First-principles data

When Rh2IrTi3 in P4/mmm, tetragonal is calculated with HSE06, the cell volume per atom is 14.7 Å³ per atom.

When CuPtZr4 in I422, tetragonal is calculated with PBEsol, the cell volume per atom is 19.0 Å³ per atom.

When Hf2SnS2Se4 in P3m1 is calculated with HSE06+D3(BJ), the cell volume per atom is 22.9 Å³ per atom.

We ran optPBE-vdW on AlScN2 in I41/amd, tetragonal (ε_biax = +0.75% in the (001) plane) and found that its cell volume per atom is 10.3 Å³ per atom.

We ran BEEF-vdW on chalcopyrite InCuTe2 and found that its cell volume per atom is 32.1 Å³ per atom. As measured, InCuTe2 (I-42d) has a volume of 29.33 Å³/atom (diffraction).

When A15 Fe is calculated with r2SCAN+rVV10, the cell volume per atom is 11.9 Å³ per atom. Experiment gives Fe (Im-3m) a volume of 11.78 Å³/atom (298 K, diffraction).

We ran PBEsol on Al4P3As in Amm2 (-3% biaxial strain in the (010) plane) and found that its cell volume per atom is 20.2 Å³ per atom.

We ran HSE06 on CdMgSi2P4 in I-4, tetragonal (ε_biax = -1.2% in the (001) plane) and found that its cell volume per atom is 20.8 Å³ per atom.

When TaNi in P4/nmm is calculated with MS-B86bl, the cell volume per atom is 14.2 Å³ per atom.

When In2Mg2I3BrCl2 in Fmmm, orthorhombic is calculated with BEEF-vdW, the cell volume per atom is 33.5 Å³ per atom.

We ran r2SCAN+D3(BJ) on PtSn2S4Se2 in C2/m, monoclinic (ε_biax = +0.5% in the (100) plane) and found that its cell volume per atom is 22.9 Å³ per atom.

We ran PET-OMat-S (machine-learned potential) on Nb4WTa in Cmmm, orthorhombic and found that its cell volume per atom is 17.9 Å³ per atom.